First-principles data

According to DFT (r2SCAN), triclinic BaPt2O4 in P-1, No. 2 has a largest local moment of 0.22 μB, a saturation magnetization of 0.00 T, an absolute DOS spin polarization at EF of 0.0 % and an energy advantage of parallel spin alignment over the best alternative arrangement of -6 meV per magnetic atom. According to DFT (r2SCAN), cubic RbOsO3 in Pn-3, No. 201 has a largest local moment of 0.60 μB, a saturation magnetization of 0.00 T and an energy advantage of parallel spin alignment over the best alternative arrangement of -53 meV per magnetic atom. According to r2SCAN+U, monoclinic KCrTi2O6 in C2/m, No. 12 has a largest local moment of 2.38 μB, a saturation magnetization of 0.00 T and an energy advantage of parallel spin alignment over the best alternative arrangement of -3.2 meV per magnetic atom. According to r2SCAN+U, orthorhombic TiRuO4 in Pbcn, No. 60 has a largest local moment of 0.98 μB, a saturation magnetization of 0.00 T and an energy advantage of parallel spin alignment over the best alternative arrangement of -156 meV per magnetic atom. At the DFT (r2SCAN) level, Mn2NH2 in C2/m shows a largest local moment of 3.13 μB, a saturation magnetization of 0.00 T, an absolute DOS spin polarization at EF of 0.0 % and an energy advantage of parallel spin alignment over the best alternative arrangement of -140.4 meV per magnetic atom. At the hybrid DFT (HSE06) level, monoclinic La2CoMnO6 shows a largest local moment of 2.70 μB and a saturation magnetization of 0.60 T. In experiments on it, the saturation moment per atom is 0.568 μB (powder, 5 K, vibrating-sample magnetometry at 5 T). According to DFT (r2SCAN), Ca3Fe(SO4)4 in Pmm2 (remark: the magnetic order is undecided) has a largest local moment of 3.59 μB and a saturation magnetization of 0.16 T. According to DFT (r2SCAN), Gd2O2Te in I4/mmm has a largest local moment of 6.85 μB, a saturation magnetization of 0.00 T and an energy advantage of parallel spin alignment over the best alternative arrangement of -5 meV per magnetic atom. According to DFT (r2SCAN), orthorhombic GdMoO3 in Pnma, No. 62 has a largest local moment of 6.83 μB and a saturation magnetization of 0.00 T. According to DFT (r2SCAN), Li2Ni3VO8 in R3m has a largest local moment of 0.78 μB, a saturation magnetization of 0.26 T and an energy advantage of parallel spin alignment over the best alternative arrangement of 5 meV per magnetic atom. According to DFT (r2SCAN), NaGdPt6B2 in P6/mmm has a largest local moment of 7.03 μB, a saturation magnetization of 0.00 T, an absolute DOS spin polarization at EF of 0.0 % and an energy advantage of parallel spin alignment over the best alternative arrangement of -3 meV per magnetic atom. According to DFT (r2SCAN), HfCo3 in Pm-3m has a largest local moment of 1.21 μB, a saturation magnetization of 0.64 T, an absolute DOS spin polarization at EF of 94 % and an energy advantage of parallel spin alignment over the best alternative arrangement of 9 meV per magnetic atom. In the lab, HfCo3 (C15, Fd-3m) shows a saturation moment per atom of 0.09 μB.